Calculated properties

At the PET-OMat-S (machine-learned potential) level, MnCoFe5Ni (P4/mmm) shows a volume of 11.3 Å³/atom. According to HSE06@PBE, a (101)-oriented surface of rubidium indium telluride (RbInTe₂) (I4/mcm) (11.3 Å film) has a calculated smallest direct gap of 2.213 eV. According to PBEsol, Al replacing Co (Al_Co) in cobalt palladium silicide (Co₃PdSi₄) (R3) (1 in 12) has a density of states within about 0.4 eV of the Fermi level of 0.385 states/eV per atom. At the PBEsol level, C replacing O (C_O) in rutile HfO₂ (1 in 16) shows a net spin moment of the cell of 2 μB. At the PET-OMAD-S (machine-learned potential) level, Ti₂TaW₃ intermetallic (P3m1) shows a volume of 16.0 Å³/atom. According to PBEsol, Li₄GeO₄ (Cmcm) has a calculated widest gap near the Fermi level of 4.217 eV and a calculated gap between filled and empty levels of 4.217 eV. At the rev-vdW-DF2 level, a 2D slab of P-AuBr (1 layer) shows an ionization energy of 5.54 eV. According to PBE, Ge₂N₂O (Cmc2₁) has a lattice constant a of 9.436 Å, a lattice constant b of 5.844 Å, a lattice constant c of 5.182 Å, a density of 4.399 g/cm³, a mean distance to the nearest neighbour of 1.806 Å and a mean distance from Ge to its 4 nearest neighbours of 1.832 Å. Experiment gives Ge2N2O (Cmc21) a = 9.312, b = 5.755, c = 5.105 Å (time-of-flight neutron diffraction, on the paper's own axes). According to r2SCAN, Ga replacing Zn (Ga_Zn) (site 3 of 5) in CdZn₅S₃Se₃ (P3m1) (5% Ga) has a lattice constant a of 3.965 Å, a lattice constant c of 19.59 Å, a mean distance from the doped site to its 4 nearest neighbours of 2.483 Å and a change in volume per atom of 0.951 %. At the PBE level, a (001)-oriented surface of rock-salt SnAs (8.6 Å film) (remark: doubtful: it includes the strain energy of another functional's geometry) shows a surface energy of 0.41 J/m2. At the PBE+D3(BJ) level, a 2D slab of hafnium zirconium selenide (Hf₂ZrSe₆) (C2/m) (1 layer) shows a mean distance to the nearest neighbour of 2.675 Å, a height between the outermost atoms of 3.180 Å, a lattice constant a of 3.749 Å and a lattice constant b of 19.41 Å. At the PBEsol level, a (100)-oriented surface of tungsten ruthenium oxide (WRuO₄) (Cmmm) (13.5 Å film) shows a density of states within about 0.2 eV of the Fermi level of 0.554 states/eV per atom. According to PBE, YGa2 (P6/mmm) has a lattice constant a of 4.235 Å and a lattice constant c of 4.108 Å. In experiments on it, a = 4.217, c = 4.111 Å (diffraction). At the HSE06@PBE level, a (100)-oriented surface of θ-Al₂O₃ (11.6 Å film) shows an electron affinity of 2.22 eV. In the lab, Al2O3 (amorphous) shows an electron affinity of 3 eV. According to PBE+D4, a 2D slab of delta-GaSe (1 layer) has an electron affinity of 3.87 eV. As measured, GaSe (phase not stated) has an electron affinity of 3.35 eV. At the LDA level, a neutral O vacancy (site 2 of 2) in Ga3AlO6 (R3) (40-atom cell, from the pure elements) (remark: doubtful: it includes the strain energy of another functional's geometry) shows a formation energy of 5.86 eV. According to rev-vdW-DF2, the (010) surface of SnGeTe2 (Cm) (8.6 Å film) has an electron affinity of 4.04 eV. At the r²SCAN+D3(BJ) level, Bi replacing Se (Bi_Se) in ZrTiS₃Se (P3m1) (1 in 4) shows a lattice constant a of 3.544 Å, a lattice constant c of 11.94 Å, a mean distance from the doped site to its 3 nearest neighbours of 3.083 Å and a change in volume per atom of 0.535 %. At the r²SCAN+D3(BJ) level, a sheet of AlOCl (Pmmn) (1 layer) shows an electron affinity of 1.26 eV. According to PBEsol, a (110)-oriented surface of anatase TiO₂ (4.0 Å film) has a surface energy of 1.59 J/m2. Measurements on TiO2 (anatase, I41/amd) find a mean surface energy of 0.7 J/m². At the HSE06@PBE level, the (010) surface of SnGeO4 (Cmmm) (13.1 Å film) shows an ionization energy of 8.80 eV. At the MS2 level, a (112̄0)-oriented surface of AlB2-type VB₂ (P6/mmm) (4.5 Å film) (remark: doubtful: it includes the strain energy of another functional's geometry) shows a surface energy of 3.49 J/m2. At the PBEsol level, a (110)-oriented surface of ordered Hf₀.₅Zr₀.₅N (P4/mmm) (4.5 Å film) shows a density of states within about 0.2 eV of the Fermi level of 0.488 states/eV per atom. According to PBE, Ge substituting for Al (next to 6 Al and 6 Ta) in Ti3Ta3Al2C4 (P3m1) (1 in 8) (remark: doubtful) has a substitution energy of 0.37 eV. At the PBE level, Pt₆Li₆Zn₂SnGe (Fmm2) shows a calculated band gap of 0.00 eV. According to vdW-DF-cx, a 2D slab of hafnium titanium tin sulfide (Hf₂TiSnS₈) (Cm) (1 layer) has an ionization energy of 6.40 eV. According to WC, B20 NiSi (P2₁3) has a density of states within about 0.4 eV of the Fermi level of 0.359 states/eV per atom. At the PBEsol level, a (010)-oriented surface of Ga₃AsBi₂ (Imm2) (13.0 Å film) shows a mean distance to the nearest neighbour of 2.559 Å, a distance between the film's outermost nuclei of 11.31 Å and a shortest distance between two atoms of 2.449 Å. According to HSE03, c-BAs has a calculated band gap of 1.71 eV. Experimentally, it has a band gap of 1.83 eV (zincblende, single crystal, UV-Vis transmission). According to PBEsol, hafnium platinum silicide (HfPtSi₂) (Pmn2₁) has a density of states within about 0.2 eV of the Fermi level of 0.302 states/eV per atom. According to PBE+D3(BJ), a neutral Zr vacancy in HfZrSe4 (P-3m1) (24-atom cell) has a net spin moment of the cell of 2.024 μB and a largest spin moment on one atom of 0.201 μB. According to SevenNet-l3i5 (machine-learned potential), a (101̄0)-oriented surface of Li₅Bi intermetallic (R32) (7.6 Å film) has a surface energy of 0.34 J/m2.